Computed values

Q: What does PBE0 give for B3 O6 P1 [C2, #5]?
A: The calculated band gap is 6.88 eV.

Q: What does HISS give for Be3 Hg1 S3 Te1 [R3m, #160]?
A: The calculated band gap is 0.00 eV.

Task: estimate the PBE0 result for GaAl2P3 [Imm2] (at 8 GPa).
Answer: calculated band gap 2.77 eV

Q: What does hybrid DFT (HSE06) give for ScHfCo4 [F-43m]?
A: The calculated band gap is 0.00 eV.

Q: What does MS-PBEl give for Cd1 O2 Sr1 [P4/mmm, #123] (at the lattice parameters of SrCuO2)?
A: The calculated band gap is 0.00 eV.

Task: estimate the hybrid DFT (HSE06) result for Lu1 Se8 V2 Y1 [I-4, #82] (+1.5% (001) biaxial strain, out-of-plane dimension fixed).
Answer: calculated band gap 0.91 eV

Task: estimate the DFT-PBEsol result for B2 ruthenium aluminide [Pm-3m, #221].
Answer: calculated band gap 0.00 eV
In experiments on it, the band gap is 0 eV (metallic, no gap).

Q: What does optB86b-vdW give for Al5 As1 Bi2 P2 [C2, #5]?
A: The calculated band gap is 1.04 eV.

Q: What does HISS+SOC give for Cd1 Ni6 Ta1 [P4/mmm, #123]?
A: The calculated band gap is 0.00 eV.

Q: What does DD-r²SCANH give for Al1 F5 Mn1 [Immm, #71] (+2.4% (100) biaxial strain, out-of-plane dimension fixed)?
A: The calculated band gap is 9.75 eV.

Task: estimate the HSE06+D3 result for GaCl2I [C2/m] (at 6 GPa).
Answer: calculated band gap 4.13 eV

Q: What does optB88-vdW give for Ca1 Cu2 S4 Si1 [I-42m, #121]?
A: The calculated band gap is 1.84 eV.

Q: What does hybrid DFT (HSE06) give for ZrAg2Ga [I4/mmm]?
A: The calculated band gap is 0.00 eV.

Q: What does LAK give for As1 Cu1 Mg1 [P63mc, #186]?
A: The calculated band gap is 0.00 eV.

Task: estimate the M06-2X result for As1 Be1 Na1 [P-6m2, #187].
Answer: calculated band gap 3.11 eV

Task: estimate the vdW-DF3-opt2 result for Al3 As2 In1 Sb2 [Amm2, #38].
Answer: calculated band gap 0.27 eV